Computed values

formula, space group, system, method, remark, volume [A^3/atom], experimental value
Mg2SiO4, "Cmc21, #36", -, HSE06, -, 8.6, "Mg2SiO4 (Pnma): volume = 10.37 Å³/atom (295 K, diffraction)"
SrMgZn2Ga, Imm2, -, r²SCAN, -, 21.9, -
rhombohedral Al4C3, "R-3m, #166", -, PET-OMAD-S (machine-learned potential), -, 11.5, volume = 11.42 Å³/atom (diffraction)
solid hydrogen peroxide (HO), -, external pressure of 2 GPa, rVV10, -, 7.1, HO (P41212) at ambient pressure: volume = 8.24 Å³/atom (diffraction)
CsBiS2, R3m, -, HSE06, -, 30.6, -
ZnHg3SeTe3, "Cm, #8", -, HISS, -, 31.5, -
SnZrSe4, "P2/m, #10", -, LDA, -, 24.4, -
tetragonal PdO, P42/mmc, -, r²SCAN, -, 12.5, volume = 12.23 Å³/atom (diffraction)
Rh, "P63/mmc, #194", (0001) in-plane biaxial strain of +1%, GGA-PBEsol, -, 13.7, unstrained Rh (Fm-3m): volume = 13.75 Å³/atom (diffraction)
Ru3NiZn2Ca4, "Cm, #8", -, r²SCAN, -, 20.2, -
Co2BaF6, "P-31m, #162", +0.8% [11-20] uniaxial strain, MACE-MPA-0 (machine-learned potential), -, 16.6, -
W5Ta3, "Cmmm, #65", -, HISS, -, 16.4, -
V2HfC2, "Immm, #71", -, MS-B86bl, -, 12.1, -
alpha-Ga2O3, -, -, GGA-PBEsol, -, 9.7, "Ga2O3 (C2/m): volume = 10.44 Å³/atom (273 K, diffraction)"
CuCaP, "P63/mmc, #194", -, PET-MAD-S 1.6 (machine-learned potential), -, 18.3, -
Al3InGd, "I4mm, #107", -, HSE03, not the ground state, 21.7, -